* rhombohedral potassium niobate: optB88-vdW volume 13.3 Å³ per atom [measured: KNbO3 (P4mm): volume = 12.98 Å³/atom (diffraction)]
* HfTiN2 [P-6m2], on the lattice of HfZrN2: revPBE calculated band gap 0.00 eV
* GeSi3O8 [C2/m], +1% biaxial strain in the (100) plane: GGA-PBE mean electron effective mass 0.42 electron masses
* Cd1 Hg1 Mg2 Te4 [Cm], ε$_{biax}$ = +1% in the (010) plane: HSE06@PBE calculated smallest direct gap 1.524 eV
* quartz-type gallium phosphate, sheared by +3% between the [1$\bar{1}$00] and [0001] axes: r2SCAN+D3(BJ)-ATM energy relative to the unstrained cell 1.343 meV/atom, shear stress 1.144 GPa
* NbWO5 [I4mm], at 4 GPa: GGA-PBE volume 18.1 Å³ per atom
* Ga6SbBi5 [Cm]: PET-MAD-S 1.6 (machine-learned potential) formation energy -0.06 eV per atom
* O6 Sn1 Sr2 Ta1 [Fm$\bar{3}$m]: MACE-MPA-0 (machine-learned potential) lowest optical phonon at the zone centre (negative if imaginary) -163.4 cm⁻¹
* ordered W$_{0.5}$Mo$_{0.5}$Si$_2$ [P2], ε$_{biax}$ = -1.5% in the (001) plane: HSE06 calculated smallest direct gap 1.131 eV
* cubic SrSnO3 [Pm-3m]: GGA-PBE (remark: doubtful) static dielectric constant 90.3 [measured: SrSnO3 (perovskite, Pnma): static permittivity = 18 (ceramic, 293 K, at 1 MHz)]
* Co1 Cs2 I6 Mn1 [P$\bar{3}$m1]: PET-OMat-S (machine-learned potential) formation energy -0.90 eV per atom
* NbC2 [P6/mmm]: PET-MAD-S 1.6 (machine-learned potential) (remark: doubtful: it relaxed to a cell whose proportions differ from the given one's by over 8%) volume 8.6 Å³ per atom
* rock-salt VC [Fm-3m], -0.8% biaxial strain in the (001) plane: LDA density of states within about 0.2 eV of the Fermi level 0.542 states/eV per atom, mean Fermi velocity 4.793 10⁵ m/s
* Hf1 S4 Sn1, ultrathin sheet, same cell size and shape as TiSnS$_4$: r²SCAN calculated band gap 0.38 eV
* FeNiCl4 [C2/m], -1.6% uniaxial strain along [010]: rev-vdW-DF2 net magnetic moment 1.00 μB per atom
* wurtzite zinc selenide [P6$_3$mc]: PET-OMat-S+D3(BJ) (machine-learned potential) bulk modulus 62 GPa [measured: ZnSe (zincblende, F-43m): bulk modulus = 62 GPa (ultrasonic)]
* Bi3 Hg1 [I4/mmm]: r2SCAN+rVV10 mean Fermi velocity 10.78 10⁵ m/s
* Ca1 Ga1 Ni2 Si1 [I4mm]: PET-OMat-S (machine-learned potential) elastic constant C44 42.56 GPa
* wurtzite BP [P63mc]: GGA-PBE (remark: without LO-TO splitting) highest zone-center phonon frequency 798 cm⁻¹ [measured: BP (zinc blende, F-43m): highest zone-centre phonon = 794 cm⁻¹ (300 K, Raman scattering)]
* Co1 Pd1 [R$\bar{3}$m], uniaxial strain ε = -0.5% along [0001]: RPBE calculated band gap 0.00 eV [measured: unstrained Pd0.5Co0.5 (alloy): band gap = 0 eV (metallic, no gap)]
* K2NiF4-type potassium tetrafluoromanganate(II), +1.5% [110] uniaxial strain, lateral dimensions fixed: GGA-PBEsol largest spin moment on one atom 4.381 μB, energy relative to the unstrained cell 0.426 meV/atom, uniaxial stress, positive in tension 0.970 GPa [measured: unstrained K2MnF4 (K2NiF4 type, I4/mmm): ordered moment = 4.54 μB (single crystal, for Mn, 4.2 K, neutron scattering)]
* InTe [I4/mcm], +3% biaxial strain in the (001) plane, other dimensions held: GGA-PBEsol calculated band gap 0.00 eV [measured: unstrained InTe (tetragonal TlSe-type, I4/mcm): band gap = 0.4 eV (77 K, scanning tunnelling spectroscopy)]
* Co1 In2 Ni1 [P4/mmm], ε$_{biax}$ = -0.8% in the (001) plane: GGA-PBEsol volume 14.7 Å³ per atom
* Cu7 Ir1 [P4/mmm], uniaxial strain ε = +0.75% along [110]: SevenNet-l3i5 (machine-learned potential) volume 12.3 Å³ per atom
* Ge1 Pt1 Zr1 [F$\bar{4}$3m], under 6 GPa: SCAN volume 18.5 Å³ per atom [measured: Ge1 Pt1 Zr1 (Pnma) at ambient pressure: volume = 16.91 Å³/atom (295 K, diffraction)]
* As1 Ga1 In1 Sb1 [P3m1]: PBE+D3 density of states within about 0.2 eV of the Fermi level 0.118 states/eV per atom
* BaSrHf2O6 [P4/mmm]: GGA-PBEsol density 8.020 g/cm³, mean distance to the nearest neighbour 2.224 Å, lattice constant a 4.125 Å, lattice constant c 8.249 Å, mean distance from the Hf site to its 6 nearest neighbours 2.063 Å
* Al3 N1 P2 [P3m1]: MACE-MPA-0 (machine-learned potential) formation energy -0.65 eV per atom
* Hf1 Mo4 N6 Zr1 [R3], ε$_{biax}$ = +0.8% in the (0001) plane: PET-OMat-S (machine-learned potential) volume 10.9 Å³ per atom
* Al1 Li5 N2 Te1 [P4/mmm]: LDA formation energy -0.74 eV per atom
* TiMoAl2 [P4/mmm]: GGA-PBE (remark: without LO-TO splitting) highest zone-center phonon frequency 311 cm⁻¹
* Ba6 Li1 N2 Na1 [P$\bar{6}$m2], ε$_{biax}$ = +1% in the (0001) plane: GGA-PBEsol strain normal to the (0001) plane -0.082 %